MnGa2S4 [I-4]; DFT-HSE06; V/N: 22.3 A^3/atom; vs lab value: MnGa2S4 (C2/c): volume 20.77 Å³/atom (diffraction)
hexagonal CuN3W2 [P-6m2]; DFT-r2SCAN; V/N: 10.8 A^3/atom
NiPt7Si8 [Pm]; DFT-r2SCAN; V/N: 14.7 A^3/atom
tetragonal Ce2O2Se [I4/mmm]; DFT-r2SCAN; V/N: 19.8 A^3/atom